Simulation summary

1. Cr2 N2 Ti1 (C2/m), nonmagnetic calculation: r²SCAN cell volume per atom 9.6 Å3/atom
2. Ge2 Y1 Zn4 (C2/m): r²SCAN enthalpy of formation -0.31 eV/atom
3. NaSc3Ti5V6N15 (C2), double counting: fixed, bands: r2scan, kelvin: 600: r2SCAN+DMFT at 600 K with a fixed double counting, paramagnetic DMFT spectral gap in the paramagnetic state 0.0 eV, largest dynamically screened local magnetic moment along a single axis in the paramagnetic phase (DMFT) 0.98 μ_B, largest DMFT instantaneous on-site magnetic moment (z component) 1.96 μ_B
4. B2 Mg1 O4 (C2/c): AFQMC on cohesion (against r2SCAN) cohesive energy correction ΔE_coh from AFQMC -0.05 eV/atom
5. Co7 Ir1 Mg4 Y4 (Cmm2): PBEsol crystallographic density D_x 6.13 g cm⁻³, energy relative to the most stable decomposition products 83 meV/atom, density of states at the Fermi energy 1.05 per eV per atom
6. Al1 B1 Li4 N2 O2 (Pmmn): HSE06 calculated E_gap 5.02 eV
7. Mg1 S6 Sc2 Ta1 (Imm2): r2SCAN+rVV10 enthalpy of formation -1.75 eV/atom
8. Cs1 Na2 Sb1 Se4 (I-42m): r2SCAN+rVV10 bulk modulus K 20 GPa
9. P20 Pt9 Si1 (P21/c): r2SCAN+rVV10 crystallographic density D_x 8.55 g cm⁻³, cohesive energy per atom 5.09 eV/atom
10. O5 Y4 (Pbca): r²SCAN crystallographic density D_x 4.77 g cm⁻³, energy relative to the most stable decomposition products 56 meV/atom, cohesive energy per atom 6.94 eV/atom
11. Fe1 O6 Si2 Sr1 (Pbca): r2SCAN+U largest atomic magnetic moment 3.46 μ_B, volume magnetization μ_0M 0.00 T, energy change from FM to the most stable non-FM ordering -1 meV per magnetic atom
12. Ag1 La1 Mg1 Se3 (Pnma): r2SCAN+rVV10 enthalpy of formation -1.47 eV/atom
13. FePO4 (P-1): r2SCANh enthalpy of formation -2.21 eV/atom; vs observed: FePO4 (phase not stated): formation enthalpy -299.6 kcal/mol, or -2.165 eV/atom (298 K)
14. Co1 Fe5 Pt2 (R-3m): r²SCAN crystallographic density D_x 11.64 g cm⁻³, cohesive energy per atom 5.11 eV/atom, density of states at the Fermi energy 0.72 per eV per atom
15. Cu3 Nb1 O4 (P63): r²SCAN net magnetization 0.00 μB/atom
16. orthorhombic CrB: r²SCAN cell volume per atom 8.3 Å3/atom; vs observed: volume 8.50 Å³/atom (diffraction)